{"formula": "InAl₅P₂Sb₄", "sg": "Cm, No. 8", "xc": "evGW@r2SCAN", "calculated Eg (direct) [eV]": 1.165}
{"formula": "BiPTe₂S₄", "sg": "P1, No. 1", "xc": "PBEsol", "calculated Eg (direct) [eV]": 1.159}
{"formula": "ZrSn2S3Se3", "sg": "Cm", "xc": "HSE06+D3(BJ)", "calculated Eg (direct) [eV]": 1.355}
{"formula": "Ga3Al2As5", "sg": "I-4m2", "case": "+3% uniaxial strain along [100]", "xc": "GW (G0W0@PBE)", "remark": "doubtful: the k-mesh, or the interpolation on it, may be too coarse", "calculated Eg (direct) [eV]": 1.532, "observed": "Al0.40Ga0.60As (alloy, F-43m): band gap = 1.92 eV (film, 296 K, band-edge photoluminescence peak energy, composition by AES)"}
{"formula": "Pb₂SnSiAs₄", "sg": "I4̄, No. 82", "xc": "HSE06", "calculated Eg (direct) [eV]": 0.641}
{"formula": "CSe₂", "sg": "R3̄c, No. 167", "case": "at 1 gigapascals", "xc": "BEEF-vdW", "calculated Eg (direct) [eV]": 2.349}
{"formula": "C₈H₆Te₂", "sg": "P2₁/c, No. 14", "xc": "DD-r2SCANH", "calculated Eg (direct) [eV]": 3.779}
{"formula": "NaHSe", "sg": "P21/m", "case": "+2.25% shear strain between [001] and [010]", "xc": "PBEsol", "calculated Eg (direct) [eV]": 2.329}
{"formula": "MgHg₂Zn₂Se₅", "sg": "R3m, No. 160", "case": "with the lattice vectors of CdHg₂Zn₂Se₅", "xc": "HSE06", "calculated Eg (direct) [eV]": 0.824}
{"formula": "ordered AlTe₀.₅Se₀.₅", "sg": "P3m1, No. 156", "xc": "sX-LDA", "calculated Eg (direct) [eV]": 1.854}
{"formula": "GaAl₂P₃", "sg": "P3m1, No. 156", "xc": "GLLB-SC", "calculated Eg (direct) [eV]": 3.272}
{"formula": "β-Li₃PO₄", "case": "[100] axis strained uniaxially by -1%", "xc": "TPSSh", "calculated Eg (direct) [eV]": 7.429, "observed": "unstrained Li3PO4 (Pnma): optical gap = 8.37 eV (single crystal, 78 K, optical absorption edge at K = 100 cm-1)"}